| formula | space group | system | theory | result | measured |
|---|---|---|---|---|---|
| Si6C5Ge | P3m1 | - | DFT-LDA | lattice constant a 3.043 Å; lattice constant c 17.27 Å; density 3.612 g/cm³; mean distance to the nearest neighbour 1.920 Å | - |
| Pd$_3$HgCd$_3$Sn | Pm | +1% equibiaxial strain in (100) | DFT (PBE) | lattice constant a 5.731 Å; lattice constant b 4.539 Å; lattice constant c 6.133 Å; density 10.46 g/cm³; mean distance to the nearest neighbour 2.806 Å; shortest distance from Pd to its first shell of neighbours 2.793 Å | - |
| Ir$_3$Co$_5$ | Cmm2 | - | DFT (PBEsol) | lattice constant a 5.174 Å; lattice constant b 7.216 Å; lattice constant c 5.096 Å; density 15.21 g/cm³; mean distance to the nearest neighbour 2.475 Å | - |
| In3Al2P3As2 | Cm | +1.5% biaxial strain in the (001) plane | DFT (PBEsol) | lattice constant a 13.79 Å; lattice constant b 4.149 Å; lattice constant c 10.02 Å; density 4.323 g/cm³; mean distance to the nearest neighbour 2.456 Å; shortest distance from Al to its first shell of neighbours 2.381 Å | - |
| Pd$_4$GeSi | Pmmn | at 2 gigapascals | r2SCAN meta-GGA | lattice constant a 4.317 Å; lattice constant b 5.580 Å; lattice constant c 7.169 Å; density 10.12 g/cm³; mean distance to the nearest neighbour 2.488 Å; shortest distance from Pd to its first shell of neighbours 2.390 Å | - |
| Hg$_4$ZnSe$_5$ | R3m | +1% equibiaxial strain in (0001) | DFT (PBEsol) | lattice constant a 4.312 Å; lattice constant c 52.10 Å; density 7.498 g/cm³; mean distance to the nearest neighbour 2.600 Å; shortest distance from Zn to its first shell of neighbours 2.442 Å; longest distance from Zn to its first shell of neighbours 2.568 Å | - |
| In4Ga4As3Sb5 | Pmm2 | - | DFT (PBEsol) | lattice constant a 4.350 Å; lattice constant b 4.356 Å; lattice constant c 24.64 Å; density 5.591 g/cm³; mean distance to the nearest neighbour 2.620 Å | - |
| Fe3NdBa2O8 | P4/mmm, tetragonal | - | PBE+U | lattice constant a 3.986 Å; lattice constant c 12.06 Å | - |
| Cu$_2$SSe | P3m1 | - | DFT (PBE) | lattice constant a 3.890 Å; lattice constant c 17.08 Å; density 5.300 g/cm³; mean distance to the nearest neighbour 2.300 Å; shortest distance from Cu to its first shell of neighbours 2.246 Å; longest distance from Cu to its first shell of neighbours 2.400 Å | - |
| Sn$_2$SiGeTe$_8$ | Pmmm | - | r2SCAN meta-GGA | lattice constant a 4.254 Å; lattice constant b 9.514 Å; lattice constant c 9.716 Å; density 5.739 g/cm³; mean distance to the nearest neighbour 2.805 Å | - |
| Lu$_2$CoRu$_5$B$_4$ | Cmmm | - | DFT (PBEsol) | lattice constant a 5.435 Å; lattice constant b 9.143 Å; lattice constant c 5.952 Å; density 10.75 g/cm³; mean distance to the nearest neighbour 2.267 Å; shortest distance from Co to its first shell of neighbours 2.099 Å | - |
| hollandite KRu$_4$O$_8$ | - | +0.5% uniaxial strain parallel to [001] | DFT (PBE) | lattice constant a 9.923 Å; lattice constant c 3.181 Å; density 6.059 g/cm³; mean distance to the nearest neighbour 2.041 Å; shortest distance from Ru to its first shell of neighbours 1.934 Å; longest distance from Ru to its first shell of neighbours 2.062 Å | unstrained KRu4O8 (I4/m): a = 9.86, c = 3.135 Å (powder, X-ray diffraction) |